{"compound": "In2AlP2As", "space_group": "#156", "method": "GFN1-xTB (tight binding)", "average volume per atom [Å³ per atom]": 24.6}
{"compound": "HfCo2GeSi4", "space_group": "#6", "method": "GGA-PBE", "density of electronic states g(E) within roughly 0.2 eV on either side of the Fermi level [states/eV per atom]": 0.446}
{"compound": "Y2O3", "space_group": "P42/mcm", "method": "r²SCAN", "average volume per atom [Å³ per atom]": 16.0, "observed": "Y2O3 (Ia-3): volume 14.87 Å³/atom (diffraction)"}
{"compound": "MnCoNiAl", "space_group": "#99", "system": "+1.5% shear deformation between [110] and [001]", "method": "GGA-PBEsol", "density of electronic states g(E) within roughly 0.2 eV on either side of the Fermi level [states/eV per atom]": 0.510, "near-EF spin polarization [%]": 35.00, "largest atomic spin magnetic moment [μ_B]": 3.026, "strain energy per atom [meV atom⁻¹]": 1.094, "stress in shear [GPa]": 2.043}